Calculated properties

Calculations on RaSrGe [Pnma] (temperature: 300) with hybrid DFT (HSE06) (remark: k-mesh untested) yield a HSE06 BTE lattice thermal conductivity κL in the best-conducting direction at 300 K of 0.92 W m-1 K-1, an average isotopically pure lattice thermal conductivity at 300 K (BTE, HSE06) of 0.83 W m-1 K-1, a κ_lat (a axis, 300 K, HSE06 BTE) of 0.71 W m-1 K-1, a lattice contribution to the thermal conductivity along b at 300 K (Boltzmann transport, HSE06 hybrid functional) of 0.92 W m-1 K-1 and a c-axis lattice thermal conductivity at 300 K from the Boltzmann transport equation with HSE06 of 0.84 W m-1 K-1.

Calculations on As₂TeO₈ [P2₁/c] (temperature: 300) with hybrid DFT (HSE06) yield a HSE06 BTE lattice thermal conductivity κL in the best-conducting direction at 300 K of 22.98 W m-1 K-1, an average isotopically pure lattice thermal conductivity at 300 K (BTE, HSE06) of 15.60 W m-1 K-1, a four-phonon scattering rate normalized to the total rate for heat-carrying phonons at 300 K (BTE at the HSE06 level) of 5.8 %, a Λ50 at 300 K (phonon BTE, HSE06) of 46.3 nm, a κ_lat (a axis, 300 K, HSE06 BTE) of 22.18 W m-1 K-1 and a lattice contribution to the thermal conductivity along b at 300 K (Boltzmann transport, HSE06 hybrid functional) of 10.39 W m-1 K-1.

With hybrid DFT (HSE06), we obtain for Pd₂Ga₂O₇ [P2/m] a HSE06 BTE lattice thermal conductivity κL in the best-conducting direction at 300 K of 17.06 W m-1 K-1.

Calculations on RbBaSr3MgSbTe4 [P4/nmm] (temperature: 300) with hybrid DFT (HSE06) yield a HSE06 BTE lattice thermal conductivity κL in the best-conducting direction at 300 K of 3.80 W m-1 K-1, an average isotopically pure lattice thermal conductivity at 300 K (BTE, HSE06) of 2.93 W m-1 K-1, a four-phonon scattering rate normalized to the total rate for heat-carrying phonons at 300 K (BTE at the HSE06 level) of 12.9 %, a Λ50 at 300 K (phonon BTE, HSE06) of 21.3 nm, a κ_lat (a axis, 300 K, HSE06 BTE) of 3.80 W m-1 K-1 and a lattice contribution to the thermal conductivity along b at 300 K (Boltzmann transport, HSE06 hybrid functional) of 3.80 W m-1 K-1.

With hybrid DFT (HSE06), we obtain for Al₉Sb₅Te₆ [Pmm2] (temperature: 300) a HSE06 BTE lattice thermal conductivity κL in the best-conducting direction at 300 K of 9.27 W m-1 K-1, an average isotopically pure lattice thermal conductivity at 300 K (BTE, HSE06) of 5.26 W m-1 K-1, a four-phonon scattering rate normalized to the total rate for heat-carrying phonons at 300 K (BTE at the HSE06 level) of 12.4 %, a Λ50 at 300 K (phonon BTE, HSE06) of 52.9 nm, a κ_lat (a axis, 300 K, HSE06 BTE) of 9.27 W m-1 K-1 and a lattice contribution to the thermal conductivity along b at 300 K (Boltzmann transport, HSE06 hybrid functional) of 3.68 W m-1 K-1.

With hybrid DFT (HSE06), we obtain for LiIn₂PTe₂ [I4̄m2] (temperature: 300) a HSE06 BTE lattice thermal conductivity κL in the best-conducting direction at 300 K of 11.47 W m-1 K-1, an average isotopically pure lattice thermal conductivity at 300 K (BTE, HSE06) of 9.09 W m-1 K-1, a four-phonon scattering rate normalized to the total rate for heat-carrying phonons at 300 K (BTE at the HSE06 level) of 24.1 %, a Λ50 at 300 K (phonon BTE, HSE06) of 105.6 nm, a κ_lat (a axis, 300 K, HSE06 BTE) of 11.47 W m-1 K-1 and a lattice contribution to the thermal conductivity along b at 300 K (Boltzmann transport, HSE06 hybrid functional) of 11.47 W m-1 K-1.

Calculations on calcite-type GaBO3 [R-3c] (temperature: 300) with hybrid DFT (HSE06) yield a HSE06 BTE lattice thermal conductivity κL in the best-conducting direction at 300 K of 15.87 W m-1 K-1, an average isotopically pure lattice thermal conductivity at 300 K (BTE, HSE06) of 15.92 W m-1 K-1, a four-phonon scattering rate normalized to the total rate for heat-carrying phonons at 300 K (BTE at the HSE06 level) of 3.0 %, a Λ50 at 300 K (phonon BTE, HSE06) of 35.1 nm, a κ_lat (a axis, 300 K, HSE06 BTE) of 15.51 W m-1 K-1 and a lattice contribution to the thermal conductivity along b at 300 K (Boltzmann transport, HSE06 hybrid functional) of 15.51 W m-1 K-1.

Calculations on Ni₂Ge₃O₈ [C2/m] (temperature: 300) with hybrid DFT (HSE06) (remark: without scattering by spins) yield a HSE06 BTE lattice thermal conductivity κL in the best-conducting direction at 300 K of 21.53 W m-1 K-1, an average isotopically pure lattice thermal conductivity at 300 K (BTE, HSE06) of 17.52 W m-1 K-1, a κ_lat (a axis, 300 K, HSE06 BTE) of 12.69 W m-1 K-1, a lattice contribution to the thermal conductivity along b at 300 K (Boltzmann transport, HSE06 hybrid functional) of 17.34 W m-1 K-1 and a c-axis lattice thermal conductivity at 300 K from the Boltzmann transport equation with HSE06 of 21.30 W m-1 K-1.

Calculations on SnWMo₂O₈ [C2/m] with hybrid DFT (HSE06) yield a HSE06 BTE lattice thermal conductivity κL in the best-conducting direction at 300 K of 27.19 W m-1 K-1.

Calculations on ordered W₀.₅Mo₀.₅N₂ [P6̄m2] (temperature: 300, grain: 20) with hybrid DFT (HSE06) yield a HSE06 BTE lattice thermal conductivity κL in the best-conducting direction at 300 K of 168.57 W m-1 K-1, an average isotopically pure lattice thermal conductivity at 300 K (BTE, HSE06) of 198.11 W m-1 K-1, a four-phonon scattering rate normalized to the total rate for heat-carrying phonons at 300 K (BTE at the HSE06 level) of 0.8 %, a Λ50 at 300 K (phonon BTE, HSE06) of 230.9 nm, a κ_lat (a axis, 300 K, HSE06 BTE) of 168.57 W m-1 K-1 and a lattice contribution to the thermal conductivity along b at 300 K (Boltzmann transport, HSE06 hybrid functional) of 168.57 W m-1 K-1.

In experiments on LiCoO2 (R-3m), the thermal conductivity is 4 W/(m K) (polycrystal, 280 K, steady-state). Calculations on HT-LiCoO₂ (temperature: 300) with hybrid DFT (HSE06) yield a HSE06 BTE lattice thermal conductivity κL in the best-conducting direction at 300 K of 33.63 W m-1 K-1, an average isotopically pure lattice thermal conductivity at 300 K (BTE, HSE06) of 25.28 W m-1 K-1, a four-phonon scattering rate normalized to the total rate for heat-carrying phonons at 300 K (BTE at the HSE06 level) of 20.0 %, a Λ50 at 300 K (phonon BTE, HSE06) of 23.5 nm, a κ_lat (a axis, 300 K, HSE06 BTE) of 33.63 W m-1 K-1 and a lattice contribution to the thermal conductivity along b at 300 K (Boltzmann transport, HSE06 hybrid functional) of 33.63 W m-1 K-1.

Calculations on ordered BeGe₀.₅Si₀.₅N₂ [P2₁] with hybrid DFT (HSE06) yield a HSE06 BTE lattice thermal conductivity κL in the best-conducting direction at 300 K of 78.16 W m-1 K-1.

Calculations on Na3Au5S4 [R-3m] with hybrid DFT (HSE06) yield a HSE06 BTE lattice thermal conductivity κL in the best-conducting direction at 300 K of 1.90 W m-1 K-1.

With hybrid DFT (HSE06), we obtain for Bi3(TeO6)(BO3) [P63] a HSE06 BTE lattice thermal conductivity κL in the best-conducting direction at 300 K of 2.20 W m-1 K-1.

With hybrid DFT (HSE06), we obtain for MgBeS₂ [Pna2₁] (temperature: 300) a HSE06 BTE lattice thermal conductivity κL in the best-conducting direction at 300 K of 21.02 W m-1 K-1, an average isotopically pure lattice thermal conductivity at 300 K (BTE, HSE06) of 19.75 W m-1 K-1, a four-phonon scattering rate normalized to the total rate for heat-carrying phonons at 300 K (BTE at the HSE06 level) of 6.0 %, a Λ50 at 300 K (phonon BTE, HSE06) of 123.3 nm, a κ_lat (a axis, 300 K, HSE06 BTE) of 18.31 W m-1 K-1 and a lattice contribution to the thermal conductivity along b at 300 K (Boltzmann transport, HSE06 hybrid functional) of 21.02 W m-1 K-1.

With hybrid DFT (HSE06), we obtain for Bi₂Ti₂O₇ [P2₁] (temperature: 300) a HSE06 BTE lattice thermal conductivity κL in the best-conducting direction at 300 K of 1.82 W m-1 K-1, an average isotopically pure lattice thermal conductivity at 300 K (BTE, HSE06) of 1.34 W m-1 K-1, a four-phonon scattering rate normalized to the total rate for heat-carrying phonons at 300 K (BTE at the HSE06 level) of 15.6 %, a Λ50 at 300 K (phonon BTE, HSE06) of 8.2 nm, a κ_lat (a axis, 300 K, HSE06 BTE) of 1.82 W m-1 K-1 and a lattice contribution to the thermal conductivity along b at 300 K (Boltzmann transport, HSE06 hybrid functional) of 1.15 W m-1 K-1.

Calculations on Th₆Ni₅Bi₈ [I4̄] (temperature: 300) with hybrid DFT (HSE06) yield a HSE06 BTE lattice thermal conductivity κL in the best-conducting direction at 300 K of 3.69 W m-1 K-1, an average isotopically pure lattice thermal conductivity at 300 K (BTE, HSE06) of 3.61 W m-1 K-1, a four-phonon scattering rate normalized to the total rate for heat-carrying phonons at 300 K (BTE at the HSE06 level) of 5.5 %, a Λ50 at 300 K (phonon BTE, HSE06) of 45.6 nm, a κ_lat (a axis, 300 K, HSE06 BTE) of 3.69 W m-1 K-1 and a lattice contribution to the thermal conductivity along b at 300 K (Boltzmann transport, HSE06 hybrid functional) of 3.69 W m-1 K-1.

Calculations on spinel MgCo₂O₄ (temperature: 300) with hybrid DFT (HSE06) yield a HSE06 BTE lattice thermal conductivity κL in the best-conducting direction at 300 K of 73.20 W m-1 K-1, an average isotopically pure lattice thermal conductivity at 300 K (BTE, HSE06) of 74.11 W m-1 K-1, a four-phonon scattering rate normalized to the total rate for heat-carrying phonons at 300 K (BTE at the HSE06 level) of 1.8 %, a Λ50 at 300 K (phonon BTE, HSE06) of 239.7 nm, a κ_lat (a axis, 300 K, HSE06 BTE) of 73.20 W m-1 K-1 and a lattice contribution to the thermal conductivity along b at 300 K (Boltzmann transport, HSE06 hybrid functional) of 73.20 W m-1 K-1.

Calculations on ZnWN₂ [P3m1] (temperature: 300, grain: 100) with hybrid DFT (HSE06) yield a HSE06 BTE lattice thermal conductivity κL in the best-conducting direction at 300 K of 33.56 W m-1 K-1, an average isotopically pure lattice thermal conductivity at 300 K (BTE, HSE06) of 27.28 W m-1 K-1, a four-phonon scattering rate normalized to the total rate for heat-carrying phonons at 300 K (BTE at the HSE06 level) of 7.8 %, a Λ50 at 300 K (phonon BTE, HSE06) of 47.1 nm, a κ_lat (a axis, 300 K, HSE06 BTE) of 33.56 W m-1 K-1 and a lattice contribution to the thermal conductivity along b at 300 K (Boltzmann transport, HSE06 hybrid functional) of 33.56 W m-1 K-1.

Calculations on BaTi₄O₉ [Pmmn] with hybrid DFT (HSE06) yield a HSE06 BTE lattice thermal conductivity κL in the best-conducting direction at 300 K of 3.31 W m-1 K-1.

With hybrid DFT (HSE06), we obtain for CsKPdC₂ [C2/m] (temperature: 300) a HSE06 BTE lattice thermal conductivity κL in the best-conducting direction at 300 K of 9.19 W m-1 K-1, an average isotopically pure lattice thermal conductivity at 300 K (BTE, HSE06) of 3.68 W m-1 K-1, a four-phonon scattering rate normalized to the total rate for heat-carrying phonons at 300 K (BTE at the HSE06 level) of 21.6 %, a Λ50 at 300 K (phonon BTE, HSE06) of 10.7 nm, a κ_lat (a axis, 300 K, HSE06 BTE) of 0.92 W m-1 K-1 and a lattice contribution to the thermal conductivity along b at 300 K (Boltzmann transport, HSE06 hybrid functional) of 0.86 W m-1 K-1.

With hybrid DFT (HSE06), we obtain for LaZnPO [P4/nmm] (temperature: 300) a HSE06 BTE lattice thermal conductivity κL in the best-conducting direction at 300 K of 10.52 W m-1 K-1, an average isotopically pure lattice thermal conductivity at 300 K (BTE, HSE06) of 8.25 W m-1 K-1, a four-phonon scattering rate normalized to the total rate for heat-carrying phonons at 300 K (BTE at the HSE06 level) of 5.9 %, a Λ50 at 300 K (phonon BTE, HSE06) of 30.8 nm, a κ_lat (a axis, 300 K, HSE06 BTE) of 10.52 W m-1 K-1 and a lattice contribution to the thermal conductivity along b at 300 K (Boltzmann transport, HSE06 hybrid functional) of 10.52 W m-1 K-1.

With hybrid DFT (HSE06), we obtain for BeB₂O₄ [Pc] (temperature: 300) a HSE06 BTE lattice thermal conductivity κL in the best-conducting direction at 300 K of 155.37 W m-1 K-1, an average isotopically pure lattice thermal conductivity at 300 K (BTE, HSE06) of 136.59 W m-1 K-1, a four-phonon scattering rate normalized to the total rate for heat-carrying phonons at 300 K (BTE at the HSE06 level) of 1.2 %, a Λ50 at 300 K (phonon BTE, HSE06) of 226.2 nm, a κ_lat (a axis, 300 K, HSE06 BTE) of 116.07 W m-1 K-1 and a lattice contribution to the thermal conductivity along b at 300 K (Boltzmann transport, HSE06 hybrid functional) of 128.75 W m-1 K-1.

With hybrid DFT (HSE06), we obtain for LuV(BO₃)₂ [R3̄] (temperature: 300, grain: 50) (remark: without scattering by spins) a HSE06 BTE lattice thermal conductivity κL in the best-conducting direction at 300 K of 11.19 W m-1 K-1, an average isotopically pure lattice thermal conductivity at 300 K (BTE, HSE06) of 10.75 W m-1 K-1, a κ_lat (a axis, 300 K, HSE06 BTE) of 11.19 W m-1 K-1, a lattice contribution to the thermal conductivity along b at 300 K (Boltzmann transport, HSE06 hybrid functional) of 11.19 W m-1 K-1 and a c-axis lattice thermal conductivity at 300 K from the Boltzmann transport equation with HSE06 of 9.51 W m-1 K-1.

Calculations on AlSi₂C₂N [R3m] (temperature: 300) with hybrid DFT (HSE06) yield a HSE06 BTE lattice thermal conductivity κL in the best-conducting direction at 300 K of 334.51 W m-1 K-1, an average isotopically pure lattice thermal conductivity at 300 K (BTE, HSE06) of 315.15 W m-1 K-1, a four-phonon scattering rate normalized to the total rate for heat-carrying phonons at 300 K (BTE at the HSE06 level) of 1.4 %, a Λ50 at 300 K (phonon BTE, HSE06) of 493.3 nm, a κ_lat (a axis, 300 K, HSE06 BTE) of 334.51 W m-1 K-1 and a lattice contribution to the thermal conductivity along b at 300 K (Boltzmann transport, HSE06 hybrid functional) of 334.51 W m-1 K-1.

With hybrid DFT (HSE06), we obtain for Cu₂MgSiSe₂S₂ [C2] a HSE06 BTE lattice thermal conductivity κL in the best-conducting direction at 300 K of 4.49 W m-1 K-1.

Calculations on TlV₃O₈ [P2₁/m] (temperature: 300) with hybrid DFT (HSE06) yield a HSE06 BTE lattice thermal conductivity κL in the best-conducting direction at 300 K of 1.40 W m-1 K-1, an average isotopically pure lattice thermal conductivity at 300 K (BTE, HSE06) of 0.96 W m-1 K-1, a four-phonon scattering rate normalized to the total rate for heat-carrying phonons at 300 K (BTE at the HSE06 level) of 13.4 %, a Λ50 at 300 K (phonon BTE, HSE06) of 1.4 nm, a κ_lat (a axis, 300 K, HSE06 BTE) of 1.12 W m-1 K-1 and a lattice contribution to the thermal conductivity along b at 300 K (Boltzmann transport, HSE06 hybrid functional) of 1.40 W m-1 K-1.

Calculations on Ni(NO3)2 [Pa-3] (temperature: 300) with hybrid DFT (HSE06) (remark: without scattering by spins) yield a HSE06 BTE lattice thermal conductivity κL in the best-conducting direction at 300 K of 1.99 W m-1 K-1, an average isotopically pure lattice thermal conductivity at 300 K (BTE, HSE06) of 2.00 W m-1 K-1, a κ_lat (a axis, 300 K, HSE06 BTE) of 1.99 W m-1 K-1, a lattice contribution to the thermal conductivity along b at 300 K (Boltzmann transport, HSE06 hybrid functional) of 1.99 W m-1 K-1 and a c-axis lattice thermal conductivity at 300 K from the Boltzmann transport equation with HSE06 of 1.99 W m-1 K-1.

Calculations on Ni2SiO4 [Fd-3m] (temperature: 300, grain: 20) with hybrid DFT (HSE06) (remark: without scattering by spins) yield a HSE06 BTE lattice thermal conductivity κL in the best-conducting direction at 300 K of 25.94 W m-1 K-1, an average isotopically pure lattice thermal conductivity at 300 K (BTE, HSE06) of 26.57 W m-1 K-1, a κ_lat (a axis, 300 K, HSE06 BTE) of 25.94 W m-1 K-1, a lattice contribution to the thermal conductivity along b at 300 K (Boltzmann transport, HSE06 hybrid functional) of 25.94 W m-1 K-1 and a c-axis lattice thermal conductivity at 300 K from the Boltzmann transport equation with HSE06 of 25.94 W m-1 K-1.

With hybrid DFT (HSE06), we obtain for HfSnO₄ [Cmmm] (temperature: 300) a HSE06 BTE lattice thermal conductivity κL in the best-conducting direction at 300 K of 47.73 W m-1 K-1, an average isotopically pure lattice thermal conductivity at 300 K (BTE, HSE06) of 34.33 W m-1 K-1, a four-phonon scattering rate normalized to the total rate for heat-carrying phonons at 300 K (BTE at the HSE06 level) of 3.4 %, a Λ50 at 300 K (phonon BTE, HSE06) of 77.6 nm, a κ_lat (a axis, 300 K, HSE06 BTE) of 25.38 W m-1 K-1 and a lattice contribution to the thermal conductivity along b at 300 K (Boltzmann transport, HSE06 hybrid functional) of 27.98 W m-1 K-1.

Calculations on TaBO₄ [I4₁/amd] (temperature: 300) with hybrid DFT (HSE06) yield a HSE06 BTE lattice thermal conductivity κL in the best-conducting direction at 300 K of 55.82 W m-1 K-1, an average isotopically pure lattice thermal conductivity at 300 K (BTE, HSE06) of 48.58 W m-1 K-1, a four-phonon scattering rate normalized to the total rate for heat-carrying phonons at 300 K (BTE at the HSE06 level) of 2.4 %, a Λ50 at 300 K (phonon BTE, HSE06) of 198.6 nm, a κ_lat (a axis, 300 K, HSE06 BTE) of 44.70 W m-1 K-1 and a lattice contribution to the thermal conductivity along b at 300 K (Boltzmann transport, HSE06 hybrid functional) of 44.70 W m-1 K-1.

With hybrid DFT (HSE06), we obtain for ThVN₃ [R3c] (temperature: 300) a HSE06 BTE lattice thermal conductivity κL in the best-conducting direction at 300 K of 4.57 W m-1 K-1, an average isotopically pure lattice thermal conductivity at 300 K (BTE, HSE06) of 4.56 W m-1 K-1, a four-phonon scattering rate normalized to the total rate for heat-carrying phonons at 300 K (BTE at the HSE06 level) of 5.6 %, a Λ50 at 300 K (phonon BTE, HSE06) of 16.6 nm, a κ_lat (a axis, 300 K, HSE06 BTE) of 4.57 W m-1 K-1 and a lattice contribution to the thermal conductivity along b at 300 K (Boltzmann transport, HSE06 hybrid functional) of 4.57 W m-1 K-1.